DFT results

As2 Ba1 O8 Ti1 (space group C2/m); SevenNet-l3i5+D3(BJ) (machine-learned potential); V/N: 15.0 Å³ per atom
monoclinic BaBiO3 (space group C2/m); optB88-vdW; V/N: 17.4 Å³ per atom [experiment: volume = 16.35 Å³/atom (diffraction)]